Simulation summary

Compound & Symmetry & System & experiment & Functional & Volume [Å³ per atom] \\
\hline
Ag3SbO4 & P-43n & - & - & GGA-PBEsol & 14.9 \\
delta′-NbN & - & (11-20)-plane biaxial strain: +0.5% & unstrained NbN (P63/mmc): volume 10.55 Å³/atom (diffraction) & PET-OMat-S (machine-learned potential) & 11.0 \\